First-principles data

r2SCAN meta-GGA gives KInO$_2$ (potassium indium oxide) (space group R$\bar{3}$m, no. 166) a hydrogenic donor binding energy of 63.84 meV, a hydrogenic donor radius of 11.8 Å and an ε$_{static}$ (point-charge screening) of 9.6. r2SCAN meta-GGA predicts that BaUO$_4$ (barium uranium oxide) (space group R$\bar{3}$m, no. 166) has a ΔE$_f$ of -3.37 eV/atom. In the lab, BaUO4 (Pbcm) shows a formation enthalpy of -1993.8 kJ/mol (298.15 K, solution calorimetry). r2SCAN meta-GGA predicts that Na$_3$SbS$_4$ (space group Cmc2$_1$, no. 36) has an atomic volume of 23.3 Å^3/atom. Experimentally, Na3SbS4 (P-421c) has a volume of 23.39 Å³/atom (diffraction). r²SCAN+rVV10 predicts that PbB$_2$TeO$_6$ (space group R$\bar{3}$, no. 148) has an effective hole mass m$_h$* along the direction of largest mass of 1.11 m_e, a VB1–VB2 splitting at the VBM of 2.50 eV, a smallest splitting between the lowest and next conduction bands near the conduction band minimum of 0.69 eV and a minimum energy spacing between the highest and second-highest valence bands near the band edge of 2.33 eV. r2SCAN meta-GGA gives the Sr-Ir-Al compound SrIr$_2$Al$_2$ (space group P4/nmm, no. 129) a ΔE$_f$ of -0.78 eV/atom. r2SCAN meta-GGA gives hexagonal YGaO3 (space group P63cm) a hydrogenic donor binding energy of 47.15 meV, a hydrogenic donor radius of 12.2 Å and an ε$_{static}$ (point-charge screening) of 12.3. r2SCAN meta-GGA predicts that Al2O3: the α-Al2O3(0001) surface with 2 Cl and 2 H added, and 1 O removed, structure c59888 has an energy relative to the initial configuration of -0.18 eV. r2SCAN meta-GGA gives CaLa2PtGe2 (space group Cmcm) an atomic volume of 26.0 Å^3/atom. Our DFT code (PBE) predicts that OV⁰ with Sn at three back sites in 3C-SiC strained by (+0.8%, +0.8%, 0%) has a ZPL of 1.240 eV, a Huang–Rhys S factor of 1.06 and a permanent dipole moment change Δμ$_z$ of -1.87 D. DFT (PBE) predicts that IrB (iridium boride) (space group P6$_3$/mmc, no. 194) has an atomic volume of 10.6 Å^3/atom. Our DFT code (r²SCAN) gives Ga-doped Ge with a doping level of 10^20.45 cm⁻³ and a growth temperature of 900 °C a log10 hole carrier concentration (cm-3) of 20.45 and a decimal logarithm of the solubility in atoms per cubic centimetre of 20.94. r2SCAN meta-GGA gives the Ba-Pd compound Ba$_3$Pd$_8$ (space group P$\bar{4}$m2, no. 115) a net spin moment of 0.00 μ_B/atom. DFT (PBEsol) gives Li$_2$BaCaH$_6$ (lithium barium calcium hydride) (space group P4/mmm, no. 123) an atomic volume of 10.7 Å^3/atom. r2SCAN meta-GGA gives Zr$_2$AsTe$_2$ (0001) (space group R$\bar{3}$m, no. 166) an electron work function of 5.03 eV. r2SCAN meta-GGA predicts that DyThAsS2 (space group Pnma) (remark: 4f moments left out) has a net spin moment of 0.00 μ_B/atom. r²SCAN+rVV10 gives RbGeCl$_3$ (space group P2$_1$/m, no. 11) a crystallographic density D$_x$ of 2.97 g cm⁻³, a decomposition energy (negative if stable) of -28 meV atom⁻¹ and a cohesion energy of 3.33 eV/atom. r2SCAN meta-GGA gives PbPtS$_2$ (lead platinum sulfide) (space group P42$_1$2, no. 90) a crystallographic density D$_x$ of 8.68 g cm⁻³, a cohesion energy of 4.10 eV/atom and a density of states at the Fermi energy of 0.027 per eV per atom. r2SCAN meta-GGA gives alpha-MnAs a crystallographic density D$_x$ of 6.21 g cm⁻³, a decomposition energy (negative if stable) of -72 meV atom⁻¹, a cohesion energy of 3.50 eV/atom and a density of states at the Fermi energy of 0.40 per eV per atom. When it is measured, the density is 6.17 g/cm³ (powder, 293 K). r2SCAN meta-GGA gives the Co-Pt-Cu compound Co$_2$PtCu (space group R$\bar{3}$m, no. 166) an atomic volume of 12.2 Å^3/atom. r²SCAN+rVV10 gives PbMg(BO$_3$)$_2$ (space group R$\bar{3}$, no. 148) an electron density-of-states effective mass of 1.08 m_e, a lightest principal electron mass of 0.70 m_e, a m*$_e$ along the heaviest axis of 3.17 m_e, an energy separation to the next conduction band at the CBM of 4.81 eV, a hole density-of-states effective mass of 17.82 m_e and a hole effective mass in the lightest direction of 2.44 m_e. HSE06+D3 predicts that Sc16Sn4O19F18 (space group P1) (no spin) has a calculated E$_g$^dir of 2.41 eV and a crystallographic density D$_x$ of 4.52 g cm⁻³. r2SCAN meta-GGA gives Dy3Ni2IrZn3 (space group P-62m) a crystallographic density D$_x$ of 10.18 g cm⁻³, a decomposition energy (negative if stable) of 51 meV atom⁻¹ and a density of states at the Fermi energy of 0.56 per eV per atom. VASP (PBE) predicts that ZnCdSe$_2$ on GaIn$_3$As$_4$ (ε = +0%) with cation-first stacking (remark: positive if it keeps its carrier in the second material) has a valence band offset of 0.809 eV and an offset between the conduction band minima of 0.118 eV. r2SCAN meta-GGA predicts that K$_2$CdP$_2$O$_7$ (space group C2, no. 5) has a crystallographic density D$_x$ of 3.33 g cm⁻³, a decomposition energy (negative if stable) of 39 meV atom⁻¹ and a cohesion energy of 4.75 eV/atom.